Calculated properties

We ran r2SCAN on Ag$_{10}$PtAu [Fmmm, #69] (under biaxial strain of +3% in the (100) plane) and found that its lattice constant a is 5.589 Å, its lattice constant b is 8.532 Å, its lattice constant c is 17.79 Å, its density is 11.52 g/cm³, its mean distance to the nearest neighbour is 2.795 Å and its shortest distance from Au to its first shell of neighbours is 2.795 Å.
We ran r2SCAN on zinc-blende CdS [F-43m, #216] and found that its lattice constant a is 5.883 Å, its density is 4.712 g/cm³, its mean distance to the nearest neighbour is 2.548 Å and its mean distance from S to its 4 nearest neighbours is 2.548 Å. Experimentally, it has a = 5.83 Å (cF8) and a density of 4.82 g/cm³ (cubic).
When BaTlSCl [R3m] is calculated with r²SCAN+rVV10, the lattice constant a is 4.478 Å, the lattice constant c is 23.01 Å, the density is 5.101 g/cm³, the mean distance to the nearest neighbour is 3.092 Å and the mean distance from Ba to its 6 nearest neighbours is 3.097 Å.
When Y$_2$PTe [R-3m, #166] is calculated with r2SCAN, the lattice constant a is 4.126 Å, the lattice constant c is 21.12 Å, the density is 5.381 g/cm³ and the mean distance to the nearest neighbour is 2.888 Å.
We ran PBEsol on ScAsSe [I4/mmm, #139] and found that its lattice constant a is 3.710 Å, its lattice constant c is 16.57 Å, its density is 5.789 g/cm³ and its mean distance to the nearest neighbour is 2.705 Å.
We ran r2SCAN on wurtzite GaP [P63mc] (-0.8% uniaxial strain along [11-20]) and found that its lattice constant a is 3.839 Å, its lattice constant c is 6.342 Å, its density is 4.154 g/cm³, its mean distance to the nearest neighbour is 2.350 Å, its shortest distance from P to its first shell of neighbours is 2.350 Å and its longest distance from P to its first shell of neighbours is 2.367 Å. When GaP (P63mc) is measured, a = 3.839, c = 6.34 Å (nanostructure, powder X-ray diffraction). When unstrained GaP (zincblende, F-43m) is measured, the density is 4.14 g/cm³ (300 K).
When Pt$_7$In [Fm-3m, #225] is calculated with r2SCAN, the lattice constant a is 7.952 Å, the density is 19.56 g/cm³ and the mean distance to the nearest neighbour is 2.811 Å.
When HfNiP [P-6m2, #187] is calculated with PBEsol, the lattice constant a is 3.721 Å, the lattice constant c is 3.528 Å, the density is 10.53 g/cm³ and the mean distance to the nearest neighbour is 2.359 Å.